Computed values

Crystal  Symmetry  Method  Volume per atom [Å³/atom]  experimental value
Na8ZrO6  No. 148  r2SCAN  12.8  -
AlHf4N3  No. 194  revTPSS  13.5  -
Fe6CoGe  No. 123  r2SCAN  11.9  -
K4CdAs2  No. 166  r2SCAN  38.4  volume 38.42 Å³/atom (diffraction)
Y5Ge3  P63/mcm  revTPSS  24.7  -
Mg2TiSn(SO4)6  R3  r2SCANh  13.3  -
Sc5Pt3  P63/mcm  r2SCAN  19.4  -
CsAsF6  No. 148  r2SCAN+rVV10  16.1  -
AlV3O9  C2/c  r2SCAN  14.5  -
CoZn3  No. 139  r2SCAN  12.7  -
BiGa2Te3  No. 71  r2SCAN+rVV10  28.3  -
ordered CdTe0.25S0.75  No. 215  r2SCAN+rVV10  27.2  -
Ge5Si11  P1  r2SCANh  20.8  -
Tl3V5O14  No. 157  r2SCAN  15.4  volume 15.29 Å³/atom (296 K, diffraction)
Ca7MgTi16O40  No. 42  r2SCANh  12.6  -
chalcopyrite LiInTe2  No. 122  HSE06  33.1  -
Ba3MnO5  No. 140  r2SCAN+U  17.3  -
SrSm2FeS5  No. 140  r2SCAN  22.1  -
HfSeS  No. 156  HSE06+D3  22.5  -
Sc2Ti2N3  No. 12  PBEsol  11.6  -
Li2CdGeO4  Pmn21  r2SCAN  11.6  volume 11.65 Å³/atom (diffraction)
WAl31  Pm-3m  r2SCAN  15.9  -
ordered CdTe0.8Se0.2  No. 82  r2SCAN+rVV10  33.2  -
TmPt2Cu  No. 123  r2SCAN  16.1  -
hexagonal ZrO  -  r2SCAN  12.9  ZrO (Fm-3m): volume 12.33 Å³/atom (diffraction)
Cs3Bi2I6Cl3  No. 164  r2SCAN+rVV10  41.8  -
antipolar orthorhombic HfO2  -  r2SCAN  11.1  volume 11.04 Å³/atom (diffraction)
MnP-type CrP  Pnma  PBEsol  11.7  volume 12.47 Å³/atom (diffraction)
DyBi2O4Cl  No. 123  r2SCAN  16.7  volume 16.52 Å³/atom (diffraction)
Ga5As3Te3  No. 8  r2SCAN+rVV10  26.0  -
Ca7GeRu16O48  P31m  r2SCAN  12.5  -
Ta3AsTe3  No. 176  r2SCAN  23.9  -